Computed values

- Er2RuNi3 [P63/mmc]: GGA-PBE volume 15.7 Å³ per atom
- trigonal SrBiSbO6 [P312, #149], under 5 GPa pressure: PBE+D3 volume 15.1 Å³ per atom
- monoclinic Pb3Cd2Se5 [C2/m, #12], biaxial ε∥ = +2%, (001) plane: r²SCAN volume 27.6 Å³ per atom
- cubic CaGa5 [F-43m, #216], under 2 GPa pressure: WC volume 19.1 Å³ per atom
- SnC5 [P3m1]: optB88-vdW volume 8.9 Å³ per atom
- Ni [Fm-3m]: rSCAN volume 10.5 Å³ per atom [measured: volume = 10.94 Å³/atom (293 K, diffraction)]
- rhombohedral Hf5CAs4 [R-3m, #166]: MACE-MPA-0 (machine-learned potential) volume 18.1 Å³ per atom
- rhombohedral InGaPAs [R3m, #160]: GFN1-xTB (tight binding) volume 24.4 Å³ per atom
- rhombohedral NiCoO2 [R-3m, #166]: SevenNet-0 (machine-learned potential) volume 10.0 Å³ per atom
- ScAuSi [P-6m2]: PET-OMat-S (machine-learned potential) volume 17.9 Å³ per atom [measured: volume = 17.42 Å³/atom (diffraction)]
- tetragonal Ta2O5 (tantalum(V) oxide) [I4/mmm, #139]: vdW-DF2 volume 19.7 Å³ per atom [measured: Ta2O5 (Pmmm): volume = 12.73 Å³/atom (diffraction)]
- cubic MoO2 (molybdenum(IV) oxide) [Fd-3m, #227]: CHGNet 0.3.0 (machine-learned potential) volume 15.1 Å³ per atom [measured: MoO2 (P21/c): volume = 10.83 Å³/atom (diffraction)]
- trigonal InGaAl4Sb6 [P3m1, #156]: PET-OMat-S (machine-learned potential) volume 31.2 Å³ per atom
- trigonal WNb2 [P-3m1, #164], biaxial ε∥ = +1%, (0001) plane: PET-OMAD-S (machine-learned potential) volume 16.9 Å³ per atom
- orthorhombic TaVN2 [Pmm2, #25]: GGA-PBE volume 9.9 Å³ per atom
- rhombohedral Lu4Ti3O12 [R-3, #148], biaxial ε∥ = -3%, (0001) plane: r²SCAN volume 10.9 Å³ per atom
- Ag3PTe4 [I-42m]: r²SCAN volume 30.5 Å³ per atom
- WMoGeSi3 [P4mm]: GGA-PBE volume 14.1 Å³ per atom
- Sb2RuFeO6 [C2/m]: MACE-MPA-0 (machine-learned potential) volume 13.1 Å³ per atom
- triclinic H2TeO3 [P1, #1]: GGA-PBEsol volume 11.0 Å³ per atom
- monoclinic TiFe3B4 [Pm, #6]: MACE-MPA-0 (machine-learned potential) volume 8.4 Å³ per atom
- orthorhombic HfGe2 (hafnium digermanide) [Cmcm, #63], biaxial ε∥ = -1%, (001) plane: GGA-PBEsol volume 17.2 Å³ per atom [measured: unstrained HfGe2 (Cmcm): volume = 18.03 Å³/atom (diffraction)]
- α-aluminum orthophosphate, biaxial ε∥ = -1.6%, (11-20) plane: MACE-MPA-0 (machine-learned potential) volume 13.5 Å³ per atom [measured: unstrained AlPO4 (P3121): volume = 12.89 Å³/atom (diffraction)]
- rhombohedral Cd2Zn3S3Se2 [R3m, #160]: MACE-MPA-0 (machine-learned potential) volume 24.0 Å³ per atom